First-principles data

## stannous fluoride in P42/mnm, No. 136
PBEsol results
remark: doubtful
density: 4.590 g/cm^3
lab value: SnF2 (monoclinic, C2/c): density 4.87 g/cm³ (single crystal)

## Hf6C5 in C2/m, No. 12, +2.4% biaxial strain in the (001) plane
PET-MAD-S 1.6 (machine-learned potential) results
strain energy: 19.18 meV/atom
avg. in-plane stress (+ = tension): 9.151 GPa

## BiNbTe4 in P21/m, at 1 GPa
r²SCAN+D3(BJ) results
volume: 29.2 Å3/atom

## In6TeS2Se3, sheet
PBE results
lattice constant a: 7.054 Å
average nearest-neighbour interatomic distance: 2.647 Å
geometric thickness (center to center of the outermost atoms): 5.636 Å
minimum distance from S to its nearest neighbors: 2.566 Å
longest S bond length in the first coordination shell: 2.566 Å

## Ba3PbMn4O12 in P-3m1, No. 164
PET-OMat-S (machine-learned potential) results
remark: not the ground state; without LO-TO splitting
ω_max(Γ): 654 cm^-1

## ordered MoSe0.25Te1.75 in Pm, No. 6, -2.4% biaxial strain in the (001) plane, other dimensions held
SCAN results
remark: doubtful
electron effective mass: 0.42 m0

## PdPtNi2 in Pmm2, No. 25, on the lattice of FePtNi2
PBEsol results
total magnetic moment per atom: 0.51 Bohr magnetons per atom

## m-hafnium oxide
vdW-DF-cx results
calculated Eg^dir: 3.987 eV
lab value: smallest direct gap 5.61 eV (monoclinic, powder, 300 K, diffuse reflectance)

## cadmium thiogermanate in Cc, No. 9, on the lattice of Cd4SiS6
PBEsol results
average nearest-neighbour interatomic distance: 2.373 Å
avg. NN distance at the Ge site (4 neighbors): 2.208 Å

## WRuO4 in Pmmm
CHGNet 0.3.0 (machine-learned potential) results
remark: doubtful: it relaxed to a cell whose proportions differ from the given one's by over 8%; without LO-TO splitting
ω_max(Γ): 555 cm^-1

## CdI2-type magnesium iodide
PBE+D3(BJ) results
G_VRH: 10.64 GPa
Hill-averaged Young's modulus: 26.61 GPa
second-order elastic constant C11: 49.41 GPa
second-order elastic constant C12: 13.76 GPa
second-order elastic constant C13: 6.37 GPa

## tetragonal strontium hafnate
LDA results
calculated VBM–CBM gap: 3.94 eV
lab value: SrHfO3 (cubic perovskite, Pm-3m): band gap 6.1 eV

## Rb2InScSe4 in I-42m, No. 121
PBEsol results
bulk modulus K: 23 GPa

## LaSb3O8 in Cm
MACE-MPA-0 (machine-learned potential) results
lowest zone-center optical phonon frequency (negative if imaginary): -66.86 cm^-1

## ordered Hf0.75Zr0.25Se2 in Amm2, No. 38
PBEsol results
formation energy per atom: -1.05 eV/atom

## MoAg in Cmmm, No. 65, -2.4% uniaxial strain along [100]
PBE results
DOS within ~0.2 eV of EF: 0.693 states/eV per atom
mean carrier speed at the Fermi energy: 5.652 10⁵ m/s
strain energy: 1.168 meV/atom
stress along the uniaxial loading direction (positive for tension): -1.012 GPa

## Mo2TiNbN4 in Pmmm, No. 47, on the lattice of Hf2TiNbN4
PBEsol results
average nearest-neighbour interatomic distance: 2.177 Å
avg. NN distance at the Mo site (6 neighbors): 2.201 Å

## fluorite calcium fluoride, -0.5% biaxial strain in the (001) plane
PW91 results
calculated VBM–CBM gap: 7.20 eV
lab value: unstrained CaF2 (fluorite, Fm-3m): band gap 12.0 eV

## CuAu-ordered Ga2PAs in P-4m2, -2% biaxial strain in the (001) plane
GFN1-xTB (tight binding) results
strain energy: 6.082 meV/atom
avg. in-plane stress (+ = tension): -2.137 GPa

## Hf2V3N5 in R-3m, No. 166
RPBE results
calculated VBM–CBM gap: 0.00 eV

## magnesium oxide, +1.6% biaxial strain in the (001) plane
SevenNet-0 (machine-learned potential) results
volume: 9.8 Å3/atom
lab value: unstrained MgO (Fm-3m): volume 9.33 Å³/atom (diffraction)

## ruthenium dioxide in P42/mnm, No. 136, +0.5% uniaxial strain along [001]
optB88-vdW results
DOS within ~0.2 eV of EF: 0.544 states/eV per atom
strain energy: 0.228 meV/atom
stress along the uniaxial loading direction (positive for tension): 1.844 GPa

## ordered Sn0.5Ge0.5Se in P21/m, No. 11, Pm order with 0% unlike pairs
rev-vdW-DF2 results
calculated VBM–CBM gap: 0.52 eV

## CdMnAsCl in R3m, +1% biaxial strain in the (10-10) plane
PBE results
remark: not the ground state
total magnetic moment per atom: 1.15 Bohr magnetons per atom

## Ga3AlN4 in R-3m, +1.5% biaxial strain in the (0001) plane, other dimensions held
PBE+D4 results
electron effective mass: 0.25 m0

## LiBiSe2 in R-3m, No. 166
PBEsol results
calculated Eg^dir: 0.879 eV

## BiRuO3 in R3c, No. 161
PBEsol results
volume: 11.8 Å3/atom

## GeSb2Se2Te2 in R3m
MS2 results
remark: doubtful: the k-points may have missed a band edge, or a crossing of bands
calculated Eg^dir: 0.237 eV

## aluminum nitride
MEAM (force field) results
G_VRH: 70.18 GPa
Hill-averaged Young's modulus: 191.6 GPa
total energy with respect to the NaCl-type structure: -66.22 meV/atom
isotropic Poisson ratio (VRH): 0.365
hardness (Vickers, empirical estimate): 10.60 GPa
aggregate compressional wave velocity VP: 10.06 km s⁻¹
lab value: shear modulus 126 GPa (ceramic, hot-pressed), Young's modulus 310 GPa (hexagonal), Poisson's ratio 0.25 (hexagonal, ceramic), Knoop hardness 1200 kgf/mm² (wurtzite, 300 K), longitudinal speed of sound 10.72 km/s (ceramic, hot pressed, 1% porosity)

## CdZnGe2O6 in R3, No. 146
HSE06@PBE results
calculated Eg^dir: 3.771 eV

## PtInSn in P4/mmm, No. 123
PET-OMat-S (machine-learned potential) results
volume: 22.9 Å3/atom

## Au3Ag2In2Sn2 in Imm2, No. 44, -1.5% biaxial strain in the (100) plane
PW91 results
DOS within ~0.2 eV of EF: 0.359 states/eV per atom